Simulation summary

rhombohedral Al2AsSb in R3m, No. 160 by DFT-PBEsol => lattice constant a 4.182 Å, lattice constant c 41.07 Å, density 4.014 g/cm³, mean distance to the nearest neighbour 2.526 Å
orthorhombic VNbSe4 in Cmmm, No. 65 by DFT-PBEsol => longest distance from V to its first shell of neighbours 2.482 Å
trigonal BiBr3 in P-31m, No. 162 by r2SCAN+rVV10 => volume 35.0 Å³ per atom; vs experimental value: BiBr3 (C2/m): volume 36.37 Å³/atom (diffraction)
ScInY2O6 in R3 by DFT-PBEsol => calculated band gap 3.81 eV
orthorhombic CdSnSSe in Amm2, No. 38, 6 GPa by DFT-PBEsol => density of states within about 0.2 eV of the Fermi level 0.211 states/eV per atom, mean Fermi velocity 5.973 10⁵ m/s
monoclinic TaNb3C4 in C2/m, No. 12 by DFT (r2SCAN) => lattice constant a 10.50 Å, lattice constant b 3.166 Å, lattice constant c 5.485 Å, density 9.388 g/cm³, mean distance to the nearest neighbour 2.232 Å, β of the conventional cell 100.0 °
tetragonal BaCa2PAs in P4mm, No. 99 by DFT-PBE => volume 36.7 Å³ per atom
orthorhombic MgSiN2 in Ima2, No. 46 by DFT-PBE => density 2.787 g/cm³, mean distance to the nearest neighbour 1.807 Å, lattice constant a 5.331 Å, lattice constant b 7.111 Å, lattice constant c 5.055 Å, mean distance from the Si site to its 4 nearest neighbours 1.745 Å; vs experimental value: MgSiN2 (Pna21): density 3.12 g/cm³ (X-ray density, X-ray powder diffraction)